Calculated properties

monoclinic Pb8S2Se3Te3 (Pm, monoclinic) was studied in PBE0@PBE, where its computed minimum direct band gap equals 1.986 eV.
SrHfO3 (R3m) (at 20 GPa) was studied in B3LYP, where its computed minimum direct band gap equals 6.075 eV. Measurements on SrHfO3 (Pnma) find a band gap of 6.1 eV (film, spectroscopic ellipsometry).
Within GGA-PBE, rhombohedral LuRbF4 (R-3m, rhombohedral) is found to have a cell volume per atom of 17.1 A^3/atom.
Within PET-MAD-S 1.6 (machine-learned potential), hexagonal MoW2N3 (P-6m2, hexagonal) ((0001)-plane biaxial strain: -1%) is found to have a lowest Γ-point phonon frequency excluding acoustic modes (imaginary reported as negative) of 71.81 cm⁻¹.
Within GGA-PBE, Pb2BiAsO6 (P4/mmm) is found to have an average DOS within approximately ±0.2 eV of the Fermi level of 0.187 states/eV per atom.
tetragonal Bi2InTl (P4/mmm, tetragonal) was studied in LDA, where its average DOS within approximately ±0.2 eV of the Fermi level equals 0.488 states/eV per atom.
Within PBE+D3(BJ), alpha-sodium disulfide ((0001)-plane biaxial strain: +2.4%) is found to have a computed electronic band gap of 0.91 eV.
Au9InSn2 (P2) (+1.2% biaxial strain in the (001) plane) was studied in WC, where its average DOS within approximately ±0.4 eV of the Fermi level equals 0.308 states/eV per atom.
wurtzite AlP (P63mc) (at 4 GPa) was studied in GGA-PBEsol (remark: without LO-TO splitting), where its maximum zone-center phonon frequency (no LO-TO splitting) equals 455 cm⁻¹.
Within GGA-PBE, trigonal ZrHf3S4Se4 (P3m1, trigonal) is found to have an effective mass of electrons of 0.50 mₑ.
orthorhombic PbCs2O3 (Cmc2_1, orthorhombic) (uniaxial strain ∥ [001]: +2%) was studied in GGA-PBE, where its unit-cell edge length a equals 11.60 Å, its lattice parameter b equals 7.828 Å, its unit-cell edge length c equals 6.308 Å, its calculated density equals 6.041 g/cc, its average nearest-neighbor distance equals 2.435 Å and its minimum first-shell distance around O equals 2.060 Å. Experiment gives PbCs2O3 (Cmc21) a = 11.32, b = 7.84, c = 6.05 Å (on the paper's own axes).
rhombohedral CSi3 (R3m, rhombohedral) ((0001)-plane biaxial strain: -1.2%) was studied in MACE-MPA-0 (machine-learned potential), where its cell volume per atom equals 14.4 A^3/atom.
SnSi5 (P3m1) (+1% biaxial strain in the (0001) plane, other dimensions held) was studied in PBE0, where its computed electronic band gap equals 1.57 eV.
Within CHGNet 0.3.0 (machine-learned potential), C (Fd-3m) is found to have a cell volume per atom of 5.7 A^3/atom. In the lab, it shows a volume of 5.67 Å³/atom (303 K, diffraction).
tetragonal MgGeO2 (P4mm, tetragonal) was studied in PBE+D3(BJ), where its effective mass of electrons equals 0.76 mₑ.
Within GGA-PBE, orthorhombic Re2ZrHfSi2 (Amm2, orthorhombic) (uniaxially strained by -2.25% along [100], zero transverse strain) is found to have an average nearest-neighbor distance of 2.575 Å, a minimum first-shell distance around Zr of 2.701 Å and a d_max from Zr to its first coordination shell of 2.981 Å.